First-principles data

monoclinic LaGaTe2 (P21/m, monoclinic) by HSE06+D3 -> calculated electronic band gap 1.42 eV
tetragonal ScIn3S6 (I41/amd, tetragonal) by r2SCAN+rVV10 -> volume 23.4 Å^3/atom
tetragonal In2BiSb (I-42d, tetragonal) by r2SCAN+rVV10 -> elongation ratio of the Wulff shape 1.01, Wulff shape flatness 1, mean surface energy of the equilibrium morphology 0.50 J/m2, formation energy at a particle size of 5 nm 0.026 eV/atom, Wadell sphericity of the Wulff polyhedron 0.94, {001} Wulff area fraction 1.3 %
orthorhombic SrZnGe2 (Cmcm, orthorhombic) by r2SCAN+rVV10 -> volume 21.8 Å^3/atom
orthorhombic BaGd2ZnO5 (Pnma, orthorhombic) by r2SCAN -> volume 14.3 Å^3/atom; vs experimental value: volume = 14.34 Å³/atom (diffraction)
rhombohedral SrPH (R3m, rhombohedral) by HSE06 -> ΔE_f -0.83 eV/atom
stannite copper cadmium tin sulfide (I-42m, tetragonal) by HSE06 -> calculated electronic band gap 1.09 eV; vs experimental value: band gap = 1.39 eV (tetragonal)
monoclinic Zn16Ti5Ge3O32 (C2/m, monoclinic), spin-restricted by r2SCANh -> volume 10.6 Å^3/atom
hexagonal Sc4P3Te (P63/mmc, hexagonal) by r2SCAN -> magnetic moment 0.00 Bohr magnetons per atom
orthorhombic DyRhSb (Pnma, orthorhombic) by r2SCAN -> shear modulus μ 45 GPa, Young's modulus of elasticity 119 GPa
tetragonal Lu2BiO2 (I4/mmm, tetragonal) by r2SCAN -> ρ_calc 10.33 g/cm^3, energy relative to competing phases -50 meV/atom, atomization energy per atom 6.19 eV/atom, N(E_F) 0.11 per eV per atom
hexagonal TbNiAl(11-20) (P-62m, hexagonal), spin-restricted by r2SCAN -> surface energy σ 1.48 J/m2
ZrNiAu (I4mm) by r2SCAN -> volume 16.5 Å^3/atom
monoclinic CuAs2O6(001) (C2/m, monoclinic) by r2SCAN (remark: may be polar) -> surface energy σ 1.21 J/m2
tetragonal MnCo5Ga2 (P4/mmm, tetragonal) by r2SCAN -> volume 11.6 Å^3/atom
tetragonal Nb3Se2 (I4/mmm, tetragonal) by r2SCAN+rVV10 -> volume 19.6 Å^3/atom
YSc15Ta16O64 (C2) by HSE06 -> calculated electronic band gap E_g with SOC included 5.83 eV
tetragonal CaFe2P2 (I4/mmm, tetragonal) by r2SCAN -> bulk modulus B_0 61 GPa
monoclinic Ag2Al2TeSe3(20-1) (C2, monoclinic) by r2SCAN+rVV10 -> surface energy σ 0.50 J/m2
famatinite Ga0.75Al0.25As by r2SCAN -> volume 22.8 Å^3/atom
tetragonal bismuth oxybromide by the RPA on parting layers (on PBEsol's orbitals, with r2SCAN+rVV10's spacing and relaxation) -> E_exf (RPA) 15.8 meV/Å²
Nb4VSi3 (I4/mcm) by r2SCAN (remark: the magnetic order is undecided) -> magnetic moment 0.00 Bohr magnetons per atom
monoclinic Cs2SrTe2 (P21/c, monoclinic), spin-restricted by r2SCAN -> calculated direct band gap 2.75 eV
monoclinic HfAu9 (C2/m, monoclinic) by r2SCAN -> elongation ratio of the Wulff shape 1.01, Wulff shape flatness 1.09, mean surface energy of the equilibrium morphology 1.06 J/m2, formation energy at a particle size of 5 nm -0.047 eV/atom, Wadell sphericity of the Wulff polyhedron 0.94